WC predicts that the (11-20) surface of ScAuGe (P63mc) (8.7 Å film) has an electron affinity (EA) of 3.95 eV.

r²SCAN predicts that Sn_In in ordered In0.5Al0.5N (I-42d) (1 in 8) has a lattice constant a of 4.713 Å, a unit-cell edge length c of 9.222 Å, an avg. dopant–NN distance (4 neighbors) of 2.126 Å and an atomic volume change ΔΩ/Ω0 of 0.666 %.

PBEsol+D3 predicts that corundum-type Lu2S3 has a volume of 22.7 A^3/atom.

PBEsol gives the (11-20) surface of CrHf2CN2 (P3m1) (4.8 Å film) a surface formation energy of 3.16 J/m2.

LDA gives AgGaSeTe (Cm) a N(E) within ~0.2 eV of EF of 0.412 states/eV per atom and an average Fermi velocity of 6.887 10⁵ m/s.

MACE-MPA-0+D3(BJ) (machine-learned potential) gives Mg2Pt3O8 (R-3m) a formation energy from the elements of -1.35 eV atom⁻¹.

PBE+D3(BJ) predicts that a nanosheet of AlVSe4 (P2/m) (2 layers) has a mean distance to the closest neighbouring atom of 2.464 Å, a vertical distance between the top and bottom atoms of 8.995 Å and a mean layer spacing of 5.917 Å.

optB88-vdW gives a nanosheet of NbMoS4 (Cm) (1 layer) a WF of 6.20 eV.

PBEsol gives the (1 0 0) surface of ordered Mg0.8Zn0.2O (C2/m) (17.2 Å film) a mean distance to the closest neighbouring atom of 2.025 Å, a slab thickness between the outermost nuclei of 16.23 Å and a min. internuclear distance of 1.866 Å.

HSE06@PBE gives the (100) surface of Ga4AlAs5 (Imm2) (4.0 Å film) (remark: doubtful: the k-points may have missed a band edge, or a crossing of bands) an electron affinity (EA) of 3.44 eV.

Experimentally, SnO (P4/nmm) has a volume of 17.48 Å³/atom (diffraction). LDA gives α-SnO (P4/nmm) a volume of 16.9 A^3/atom.

PBE gives the (11-20) surface of hexagonal MnSb (8.2 Å film) a net magnetic moment μ of 1.65 μ_B/atom.